## BaCaCoN2 (C2/m)
r2SCAN results
density: 4.59 g/cm³
energy above competing phases: 46 meV/atom
cohesive energy: 4.34 eV/atom

## Mg$_{2}$FePtO$_{6}$ (R3, no. 146), (0001) facet
r2SCAN results
remark: may be polar
surface energy: 1.02 J/m2

## Mn$_{4}$SnSb$_{3}$ (P-6m2, no. 187)
r2SCAN results
largest atomic moment: 3.88 μB
magnetisation: 0.98 T
size of the spin polarisation at Fermi level: 12 %
lead of parallel spins over the best other order: 21 meV per magnetic atom

## CuMg2InS4 (I-42m)
r2SCAN results
formation energy: -1.13 eV/atom

## SrCu$_{6}$As$_{4}$ (I4/mmm, no. 139), (103) facet
r2SCAN results
surface energy: 0.59 J/m2

## foordite (tin niobate)
r2SCAN results
volume: 13.0 Å³/atom
experiment: volume 12.87 Å³/atom (diffraction)

## BaTi(PO4)2 (P-3m1)
r2SCAN results
volume: 14.1 Å³/atom

## As$_{2}$S$_{5}$ (arsenic(V) sulfide) (Fdd2, no. 43)
G0W0 with spin-orbit coupling results
calculated band gap: 3.47 eV
experiment: As2S5 (amorphous): optical gap 2.2 eV (optical absorption edge)

## Zr$_{5}$Sn$_{4}$ (P6$_{3}$/mcm, no. 193)
r2SCAN results
shear modulus: 68 GPa
Young's modulus: 170 GPa

## orthorhombic Sb2Se3 (Pnma)
the RPA on formation and cohesion (on r²SCAN's orbitals) results
formation energy by the RPA: -0.27 eV per atom
cohesive energy by the RPA: 2.79 eV per atom
experiment: formation enthalpy -127.7 kJ/mol (298 K), cohesive energy 2.82 eV per atom (heats of formation)

## Sr$_{4}$PbO$_{6}$ (R-3c, no. 167)
r2SCAN results
shear modulus: 44 GPa
Young's modulus: 114 GPa

## K$_{2}$ZnTe$_{2}$ (P-4m2, no. 115)
r²SCAN+rVV10 results
bulk modulus: 27 GPa